DFT results

formula  symmetry  system  measured  theory  remark  result
calcium ferrite-type CaAl₂O₄  #62  -  -  HSE06 hybrid DFT  -  net moment 0.0 μB per atom
Rh₄Pd₂Pt(0001) surface  #166  -  -  RPBE  -  adsorption energy of CO by RPBE -1.17 eV
Li₂Bi₂TeSe₃  #166  -  -  r2SCAN+rVV10  -  volume 25 Å³ per atom
Ca2Zn2ThSi3O12  I41/acd  -  -  r2SCAN meta-GGA  -  density 5.23 g/cm³; energy above competing phases 47 meV/atom; cohesive energy 6.07 eV/atom
TiSnF6  P213  -  -  r2SCAN meta-GGA  -  volume 16 Å³ per atom
MgZrRh2  Fm-3m  (110) surface  -  r2SCAN meta-GGA  -  work function 4.2 eV
Ni2IrPt2  R-3m  -  -  r2SCAN meta-GGA  -  largest atomic moment 0.94 μB; magnetisation 0.00 T; size of the spin polarisation at Fermi level 0.00 %; lead of parallel spins over the best other order -26 meV per magnetic atom
SrYSc4Ga2Si2S2  Pmmn  -  -  r2SCAN meta-GGA  -  volume 21 Å³ per atom
Ti₂Co₂GeTe(010) surface  #26  -  -  r2SCAN meta-GGA  -  surface energy 1.2 J/m²
Cs₂ZrO₃  #63  -  -  r2SCAN+rVV10  -  net moment 0.0 μB per atom
BaCu₂O₄  #88  -  -  r2SCAN meta-GGA  -  bulk modulus 115 GPa
Zr₅Ge₄  #14  -  -  r2SCAN meta-GGA  -  computed band gap 0.0 eV
PdSbP  #198  -  -  r2SCAN meta-GGA  -  shear modulus 60 GPa; Young's modulus 153 GPa
CsNaCa4SiAs2  P2/m  -  -  r2SCAN meta-GGA  -  volume 34 Å³ per atom
InGa2Al3As6  P31m  -  -  r2SCAN meta-GGA  -  net moment 0.0 μB per atom
WSi₂(311) surface  #70  -  -  r2SCAN meta-GGA  -  surface energy 1.8 J/m²
TaPt₁₀Cu₄  #87  -  -  r2SCAN meta-GGA  -  density 18.25 g/cm³; energy above competing phases 41 meV/atom; cohesive energy 5.67 eV/atom; states at Fermi level 0.48 per eV per atom
Cs₁₂Ag₅BiCuTa₅Te₂₄(001) surface  #22  -  -  r2SCAN+rVV10  -  surface energy 0.2 J/m²
Co₈OsO₄(SO₄)₇  #6  -  -  r2SCAN+U  -  density 4.23 g/cm³; energy above competing phases 94 meV/atom
KTaW₆S₁₄  #174  -  -  HSE06 hybrid DFT  -  computed band gap with spin-orbit coupling 1.97 eV
BaAg2GeS4  I-42m  -  volume 23.36 Å³/atom (diffraction)  r2SCANh  -  volume 24 Å³ per atom
CdIn₄P₄S  #160  -  -  r2SCAN+rVV10  -  computed band gap 0.9 eV
UTaC₂  #62  neutral carbon vacancy, C-rich regime  -  r2SCAN meta-GGA  -  defect formation energy 1.7 eV
Ba2Sr2CuAsS3  P63/mmc  -  -  HSE06 hybrid DFT  -  computed band gap 0.8 eV
NaY12Zr2MoO24  R-3  -  -  r2SCAN meta-GGA  the magnetic order is undecided  largest atomic moment 1.73 μB; magnetisation 0.06 T; lead of parallel spins over the best other order 0.0 meV per magnetic atom
Dy₂ScSi₂  #127  -  -  r2SCAN meta-GGA  -  volume 22 Å³ per atom
HgCrO4  Pmn21  -  -  r2SCAN+U  -  net moment 0.0 μB per atom
BaBi₂Se₄  #74  -  -  r2SCAN meta-GGA  -  bulk modulus 38 GPa
ErTmAu₂  #38  -  -  r2SCAN meta-GGA  -  density 13.37 g/cm³; energy above competing phases 0 meV/atom; states at Fermi level 0.66 per eV per atom
RhCu₃H  #186  -  -  r2SCAN meta-GGA  -  shear modulus 56 GPa; Young's modulus 152 GPa
V3Pd22In7  Fmmm  -  -  r2SCAN meta-GGA  -  volume 16 Å³ per atom
Cd₂ZnSe₂S  #36  -  -  HSE06+D3  -  net moment 0.0 μB per atom